DFT (PBEsol) run on NaAgC2N2 (R-3m) finished: theoretical widest gap near the Fermi level = 2.359 eV, theoretical gap between filled and empty levels = 2.359 eV
TASK run on NaGaGeS4 (I-4), substitutional Al on the Ge site, 1 out of 4 finished: theoretical widest gap near the Fermi level = 3.903 eV, theoretical gap between filled and empty levels = 0.000 eV
DFT (PBEsol) run on AlBN2 (P3m1), substitutional Be on the B site, 1 out of 9 finished: theoretical widest gap near the Fermi level = 4.103 eV, theoretical gap between filled and empty levels = 0.000 eV
HISS run on CoCuF6 (C2/m) (remark: doubtful: the run may have ended in a false, metastable or unconverged electronic or spin state) finished: theoretical widest gap near the Fermi level = 3.434 eV, theoretical gap between filled and empty levels = 3.434 eV
AM05 run on Sc3In2AlN6 (P2/m) finished: theoretical widest gap near the Fermi level = 0.923 eV, theoretical gap between filled and empty levels = 0.923 eV
DD-RSH-CAM run on alpha-aluminium oxide (R-3c) finished: theoretical widest gap near the Fermi level = 10.10 eV, theoretical gap between filled and empty levels = 10.10 eV [experimental value: band gap 8.7 eV (α, single crystal)]
HSE06 hybrid DFT run on CaSn2S4 (Ama2), Bi substituting for Sn (4-fold site), 6.25% Bi finished: theoretical widest gap near the Fermi level = 1.209 eV, theoretical gap between filled and empty levels = 0.000 eV
HSE06 hybrid DFT run on Sc5In3N8 (P2/m), neutral Sc vacancy (site 2 of 4), periodic cell with 32 atoms finished: theoretical widest gap near the Fermi level = 2.694 eV, theoretical gap between filled and empty levels = 0.000 eV
r2SCAN+D3(BJ)-ATM run on Rb2AsOF5 (I4mm), neutral Rb vacancy, periodic cell with 36 atoms finished: theoretical widest gap near the Fermi level = 4.242 eV, theoretical gap between filled and empty levels = 0.000 eV
OFR2 run on yttrium orthoniobate (P2/c) finished: theoretical widest gap near the Fermi level = 3.472 eV, theoretical gap between filled and empty levels = 3.472 eV [experimental value: YNbO4 (C2/c): optical gap 4.3 eV (luminescence excitation spectrum)]
DFT-LDA run on GaAl3PAs3 (Pmm2) finished: theoretical widest gap near the Fermi level = 1.414 eV, theoretical gap between filled and empty levels = 1.414 eV
DFT-LDA run on Ga7P5As2 (Imm2) finished: theoretical widest gap near the Fermi level = 1.229 eV, theoretical gap between filled and empty levels = 1.229 eV
r2SCAN meta-GGA run on bismuth(III) phosphate (Cmcm), substitutional Se on the O site (site 2 of 2), 12.5% Se-doped finished: theoretical widest gap near the Fermi level = 3.156 eV, theoretical gap between filled and empty levels = 3.156 eV [experimental value: BiPO4 (P21/c): optical gap 3.8 eV (from a Tauc plot for an indirect gap, at an unstated temperature, by diffuse reflectance, on a powder)]
r2SCAN-L run on B7P2As3Sb2 (R3m) finished: theoretical widest gap near the Fermi level = 0.553 eV, theoretical gap between filled and empty levels = 0.553 eV
HSE06 hybrid DFT run on Ag2CdZn3Ga2S8 (P1) finished: theoretical widest gap near the Fermi level = 2.627 eV, theoretical gap between filled and empty levels = 2.627 eV
HSE06 hybrid DFT run on Ge2Bi2Te5 (P1), neutral Bi vacancy (site 3 of 4), periodic cell with 36 atoms finished: theoretical widest gap near the Fermi level = 0.586 eV, theoretical gap between filled and empty levels = 0.000 eV
GAM run on stannous oxide (Pca21) finished: theoretical widest gap near the Fermi level = 1.629 eV, theoretical gap between filled and empty levels = 1.629 eV [experimental value: SnO (P4/nmm): band gap 0.7 eV (indirect, optical absorption)]
r2SCAN meta-GGA run on CsIn5S8 (C2/m), neutral In vacancy (site 3 of 3), 42-atom cell finished: theoretical widest gap near the Fermi level = 1.272 eV, theoretical gap between filled and empty levels = 0.000 eV
PBEsol+SOC run on ramsdellite titania (Pnma), substitutional Gd on the Ti site, 1 out of 8 finished: theoretical widest gap near the Fermi level = 2.448 eV, theoretical gap between filled and empty levels = 0.000 eV [experimental value: undoped TiO2 (phase not stated): band gap 3.03 eV (0 K, direct)]
HSE06 hybrid DFT run on Sr5Bi2O2 (P4/mmm), substitutional Ca on the Sr site (14-fold site), 1 out of 20 finished: theoretical widest gap near the Fermi level = 1.223 eV, theoretical gap between filled and empty levels = 1.223 eV
r2SCAN+D3(BJ) run on Sb2S3 (P-1), Ge substituting for Sb (site 3 of 4), 1 in 16 (remark: doubtful: a missing or small moment may come from starting with too little spin, or none) finished: theoretical widest gap near the Fermi level = 1.853 eV, theoretical gap between filled and empty levels = 0.000 eV [experimental value: undoped Sb2S3 (orthorhombic, Pnma): band gap 1.7 eV (300 K)]
HSE06 hybrid DFT run on Cd4SSe2Te (Pma2), neutral S-on-Se antisite (site 1 of 2), periodic cell with 32 atoms finished: theoretical widest gap near the Fermi level = 1.248 eV, theoretical gap between filled and empty levels = 1.248 eV
DFT-LDA run on Cu2Al2S3Se (C2), substitutional Pb on the Al site, 1 out of 8 finished: theoretical widest gap near the Fermi level = 1.007 eV, theoretical gap between filled and empty levels = 0.000 eV
r2SCAN0 run on RaMn2O3 (C2/m), substitutional Cr on the Mn site, 1 out of 12 finished: theoretical widest gap near the Fermi level = 3.330 eV, theoretical gap between filled and empty levels = 3.330 eV, net spin moment of the cell = 1 μB, largest spin moment on one atom = 4.308 μB